DFT results

When a (110) slab of GaP (gallium monophosphide) (9.7 Å thick film) is calculated with PBE, the surface formation energy is 0.8 J/m^2. In the lab, the (110) surface of GaP (F-43m) shows a surface energy of 1.9 J/m² (zinc-blende, (110) face).
When SnSiO4 [C2221] is calculated with LDA, the average electron effective mass is 0.54 m_0.
We ran HSE06@PBE on a neutral As-on-P antisite in Al2AsP [P-4m2] (32-atom cell) and found that its calculated largest eigenvalue gap in the neighborhood of the Fermi level is 1.950 eV and its calculated energy gap between occupied and unoccupied states is 1.950 eV.
When SnGe2O6 [C2, #5] is calculated with MACE-MPA-0 (machine-learned potential), the E_form is -1.7 eV atom⁻¹.
When NbMoSSe3 [P3m1, #156] is calculated with r2SCAN+D3(BJ), the unit-cell parameter a is 3.346 angstrom and the unit-cell edge length c is 25.50 angstrom.
We ran PBE+D3(BJ) on As at the Se position (3-fold site) in Sb4Se3Te3 [P-1, #2] (substitution level 1/9) and found that its unit-cell parameter a is 4.133 angstrom, its cell length b is 7.132 angstrom, its unit-cell edge length c is 10.00 angstrom, its average nearest-neighbor distance at the 3-coordinate dopant site is 2.761 angstrom and its ΔV_atom/V_atom is -0.883 %.
We ran PBEsol on Pb5S4Te(110) [I4/m, #87] (13.4 Å thick film) and found that its electron affinity χ is 3.5 eV.
When NiAgAl2 [R-3m, #166] is calculated with WC, the E_form is -0.2 eV atom⁻¹.
We ran optB86b-vdW on Hf2PS2Cl [Pm] and found that its calculated min. direct gap is 0.258 eV.
We ran PBEsol on Mg substituting for In in InScGaAlO6 [R3] (1 in 4) and found that its net spin magnetization integrated over the cell is 0.998 μ_B and its maximum local spin moment is 0.078 μ_B.
When Zr substituting for Y in YSc2AlN4 [P2/m] (1 in 4) is calculated with PBEsol, the calculated energy gap between occupied and unoccupied states is 0.000 eV.
When Li at the Cd position in CdHg3Te4 [P-43m, #215] (substitution level 1/4) is calculated with PET-OMAD-S (machine-learned potential), the substitution energy E_sub is -0.5 eV.
When a neutral Zn vacancy in ZnSiN2 (zinc silicon nitride) [P3m1, #156] (36-atom cell, μ_i = μ_i(pure element)) is calculated with SevenNet-l3i5+D3(BJ) (machine-learned potential), the defect formation energy is 3.6 eV.
When a neutral As-on-Pt antisite in BaPtAs [P213] (24-atom cell) is calculated with PBEsol, the electronic density of states near the Fermi level (within about 0.4 eV) is 0.465 states/eV per atom.
When Al3GaP2As2 [Pm, #6] is calculated with PET-OMAD-S (machine-learned potential), the volume per atom is 22 Å^3/atom.
When NbW3 [Fm-3m, #225] is calculated with PBE, the ρ_calc is 16.19 g/cm³, the ⟨d_NN⟩ is 2.779 angstrom, the unit-cell parameter a is 6.418 angstrom, the Nb–neighbour distance averaged over the 8 closest atoms is 2.779 angstrom and the W–neighbour distance averaged over the 8 closest atoms is 2.779 angstrom.
We ran PBE on a neutral Zn vacancy (site 1 of 3) in Mg2Zn3O5 [R3m] (30-atom cell) (remark: doubtful: the moment doesn't fit the electron count, so bands are partly filled on this k-mesh) and found that its net spin magnetization integrated over the cell is 1.758 μ_B and its maximum local spin moment is 0.335 μ_B.
When chalcopyrite silver indium disulfide [I-42d, #122] is calculated with r2SCAN, the calculated min. direct gap is 0.809 eV. As measured, it has a band gap of 1.87 eV (300 K).
When a (111)-oriented film of Fe3Pt (ca. 9 Å thick, outermost iron exchanged for osmium) is calculated with r2SCAN, the electronic density of states near the Fermi level (within about 0.2 eV) is 0.936 states/eV per atom, the electron spin polarization in an energy window around E_F is -5.57 % and the maximum local spin moment is 3.036 μ_B.
We ran GLLB-SC on SnSi2Ge3 [I-4m2, #119] and found that its average electron effective mass is 0.07 m_0.
When InGa7Se8 [Pm] is calculated with PBE+D3(BJ), the E_form is -0.5 eV atom⁻¹.
When a 2D sheet of Sn3Se2S4 [P-1, #2] (thickness 1 layer) is calculated with PBE+D3(BJ), the harmonic mean of the directional hole effective masses is 0.452 m_0.
When NaYSeS [Cm] is calculated with PBEsol, the mean electronic dielectric constant ε_∞ is 5.793 and the static refractive index n(0) averaged over directions is 2.407.
We ran PBEsol on MnRuP2(001) [P2_1/m, #11] (6.0 Å thick film) (remark: doubtful) and found that its surface formation energy is 2.4 J/m^2.